DFT results

[DFT-PBE] Au₇O₄Tl in C2/m, #12: volume per atom = 20 Å3/atom
[DFT-PBE] thortveitite-type YDS: volume per atom = 13 Å3/atom [experiment: volume = 12.91 Å³/atom (100 K, diffraction)]
[r²SCAN+rVV10] ordered W₀.₅Mo₀.₅Se₂ in P6̄m2, #187, +4.5% equibiaxial strain in (0001): volume per atom = 22 Å3/atom
[MACE-MPA-0 (machine-learned potential)] Mg₂Ni in I4/mcm, #140: volume per atom = 17 Å3/atom [experiment: Mg2Ni (P6222): volume = 17.25 Å³/atom (diffraction)]